First-principles data

Within PBEsol, the (100) surface of CoNi3 [Imm2, orthorhombic] (4.9 Å film) is found to have a calculated band gap of 0.00 eV.
Y4Sc3 [I4/mmm] was studied in optPBE-vdW (remark: doubtful: it includes the strain energy of another functional's geometry), where its formation energy equals 0.07 eV/atom.
Within BLYP, a slab model of the (010) surface of CoPt3Ni3 (about 7 Å thick (on the ordered crystal's own axes), with Pd for the outermost Pt) is found to have a density of states within about 0.2 eV of the Fermi level of 1.376 states/eV per atom, a spin polarisation near the Fermi level of -64.74 % and a largest spin moment on one atom of 1.917 μB.
A neutral lanthanum vacancy defect in double perovskite La2NiPtO6 (40-atom cell) was studied in r2SCAN+rVV10, where its net spin moment of the cell equals 5 μB and its largest spin moment on one atom equals 1.507 μB.
Within r2SCAN+SOC, the (001) surface of Mg2La2Sb2N [I4/mmm] (8.0 Å film) is found to have a work function of 1.72 eV.
Within optPBE-vdW, the (100) surface of Hf2IrSi2 [P4/mbm, tetragonal] (12.4 Å film) (remark: doubtful: it includes the strain energy of another functional's geometry) is found to have a surface energy of 2.01 J/m2.
The (110) surface of TiPd [P4/mmm, tetragonal] (21.7 Å film) was studied in SCAN+rVV10 (remark: doubtful: it includes the strain energy of another functional's geometry), where its surface energy equals 2.25 J/m2.
In experiments on YTaO4 (P2/c), the optical gap is 5.1 eV (at an unstated temperature, from absorption and luminescence, on a powder). Within r2SCAN, the (110) surface of YTaO4 [Pmn21, orthorhombic] (9.7 Å film) (remark: doubtful: the cells may differ in a second way, such as a distortion that only some of them made, so their differences needn't come from the stated change) is found to have a calculated band gap of 3.59 eV.
A neutral oxygen self-interstitial in LaTiO3 [R-3c, rhombohedral] (30-atom cell) was studied in r2SCAN, where its density of states within about 0.4 eV of the Fermi level equals 0.365 states/eV per atom.
Within rev-vdW-DF2, ordered NbSnTe2.5S0.5Se [Cm, monoclinic] is found to have a volume of 28.1 Å³/atom.
Within r2SCAN, the (11-20) surface of Co2PdNi4 [R3m, rhombohedral] (3.8 Å film) (remark: doubtful: it includes the strain energy of another functional's geometry) is found to have a surface energy of 2.16 J/m2.
Within GFN1-xTB (tight binding), a tungsten atom occupying a molybdenum lattice site (site 2 of 2) in ZrMo3S8 [P-6m2, hexagonal] (1 in 9) is found to have a density of states within about 0.4 eV of the Fermi level of 0.109 states/eV per atom.
KAg2PSe4 [I-42m, tetragonal] was studied in HSE06, where its calculated band gap equals 1.44 eV.
Within SevenNet-0 (machine-learned potential), SrGe2Sb2 [C2/m] is found to have a shear modulus (Hill average) of 8.73 GPa, a Young's modulus (Hill average) of 23.62 GPa, a Poisson's ratio (Hill average) of 0.353, a longitudinal speed of sound in a polycrystal of 2.674 km/s, a transverse speed of sound in a polycrystal of 1.275 km/s and an elastic Debye temperature of 138.2 K.
Within PET-OMat-S (machine-learned potential), Au substituting for Ge in Fe13Ge3 [Pm-3m] (1 in 6) is found to have a substitution energy of 1.27 eV.
Within HSE06, neutral interstitial carbon in BaSbAs2 [C2/m, monoclinic] (32-atom cell) is found to have a density of states within about 0.4 eV of the Fermi level of 0.074 states/eV per atom.